Computed values

Calculations on neutral antisite Al on the Sc sublattice (site 1 of 2) in ordered Sc$_{0.8}$Al$_{0.2}$N (space group C2/m) (30-atom host supercell) with HSE06 yield a calculated max. energy gap near E$_{F}$ of 1.483 eV and a calculated ε(lowest unoccupied) − ε(highest occupied) of 1.483 eV.
Calculations on Mg$_{2}$O$_{4}$Si (space group I4$_{1}$/amd) with PBEsol yield a calculated max. energy gap near E$_{F}$ of 4.929 eV and a calculated ε(lowest unoccupied) − ε(highest occupied) of 4.929 eV. In the lab, Mg2O4Si (forsterite, Pnma) shows an optical gap of 7.5 eV (single crystal, onset of absorption, possibly excitonic, band gap may be higher, optical transmission).
With mBJ, we obtain for tetragonal zircon BiVO4 (space group I41/amd) a calculated max. energy gap near E$_{F}$ of 3.105 eV and a calculated ε(lowest unoccupied) − ε(highest occupied) of 3.105 eV.
With LDA, we obtain for a substitutional N impurity at the O site (site 1 of 4) in O$_{4}$ScTa (space group Pc) (doped with 12.5% nitrogen) a calculated max. energy gap near E$_{F}$ of 1.659 eV and a calculated ε(lowest unoccupied) − ε(highest occupied) of 0.000 eV.
Calculations on neutral antisite N on the Si sublattice in β-N$_{4}$Si$_{3}$ (28-atom host supercell) with HSE06 (remark: doubtful) yield a calculated max. energy gap near E$_{F}$ of 1.098 eV, a total spin moment m$_{s}$ of the cell of 0.000 Bohr magnetons and a largest atomic spin magnetic moment of 0.000 Bohr magnetons. Experimentally, undoped N4Si3 (amorphous) has a band gap of 5.0 eV (298 K).
With HSE06, we obtain for neutral antisite Bi on the S sublattice (site 3 of 3) in ordered Bi$_{2}$S$_{1.5}$Te$_{1.5}$ (space group Cm) (30-atom host supercell) a calculated max. energy gap near E$_{F}$ of 0.210 eV. As measured, undoped Bi2S1.5Te1.5 (alloy, R-3m) has a band gap of 0.2 eV (ARPES at 10-80 K).
With TPSS, we obtain for anatase O$_{2}$Ti (at a (001) biaxial strain of +2.4%) a calculated max. energy gap near E$_{F}$ of 1.982 eV and a calculated ε(lowest unoccupied) − ε(highest occupied) of 1.982 eV. When unstrained O2Ti (I41/amd) is measured, the optical gap is 3.2 eV (the edge, not the first allowed direct transition, at room temperature, by optical absorption).
With MS2, we obtain for ordered Cs$_{0.6}$Rb$_{0.4}$Br$_{0.4}$I$_{0.6}$ (space group I4/mmm) a calculated max. energy gap near E$_{F}$ of 4.438 eV and a calculated ε(lowest unoccupied) − ε(highest occupied) of 4.438 eV.
Calculations on Cd2AsP3 (space group C2) with PBEsol yield a calculated max. energy gap near E$_{F}$ of 0.655 eV and a calculated ε(lowest unoccupied) − ε(highest occupied) of 0.655 eV.
Calculations on a substitutional Ga impurity at the Zn site (site 1 of 2) in MgO$_{3}$Zn$_{2}$ (space group P3m1) (substitution level 1/8) with mBJ yield a calculated max. energy gap near E$_{F}$ of 2.678 eV and a calculated ε(lowest unoccupied) − ε(highest occupied) of 0.000 eV. As measured, MgO3Zn2 (alloy, P63mc) has a band gap of 3.99 eV (film, optical transmission).
With HSE06, we obtain for a neutral vacant Hf site in a sheet of HfSSe (36-atom host supercell) a calculated max. energy gap near E$_{F}$ of 1.397 eV and a calculated ε(lowest unoccupied) − ε(highest occupied) of 0.200 eV.
With mBJ, we obtain for S substituting for Te (site 3 of 4) in Cd5SeTe4 (space group Cm) (1 in 12) a calculated max. energy gap near E$_{F}$ of 1.599 eV and a calculated ε(lowest unoccupied) − ε(highest occupied) of 1.599 eV. Measurements on undoped Cd5SeTe4 (alloy, F-43m) find a band gap of 1.43 eV (photoluminescence).
With PBEsol, we obtain for a substitutional C impurity at the N site (next to 2 Ge) in ordered Na$_{0.5}$Li$_{0.5}$GeSiN$_{3}$ (space group Cm) (doped with 16.7% carbon) a calculated max. energy gap near E$_{F}$ of 2.405 eV and a calculated ε(lowest unoccupied) − ε(highest occupied) of 0.452 eV.
With HSE06, we obtain for a substitutional Si impurity at the Ga site (next to 1 As and 3 P) in As$_{2}$Ga$_{2}$InP (space group P3m1) (substitution level 1/8) a calculated max. energy gap near E$_{F}$ of 0.225 eV and a calculated ε(lowest unoccupied) − ε(highest occupied) of 0.000 eV.
Calculations on a substitutional Sc impurity at the Ge site (6-fold site) in cubic spinel Ge$_{3}$N$_{4}$ (substitution level 1/12) with PBEsol yield a calculated max. energy gap near E$_{F}$ of 1.576 eV and a calculated ε(lowest unoccupied) − ε(highest occupied) of 0.000 eV.
Calculations on a neutral Cd-on-Mg antisite in MgCdZnO3 (space group P3m1) (24-atom cell) with PBEsol+D3(BJ) yield a calculated max. energy gap near E$_{F}$ of 0.216 eV and a calculated ε(lowest unoccupied) − ε(highest occupied) of 0.216 eV.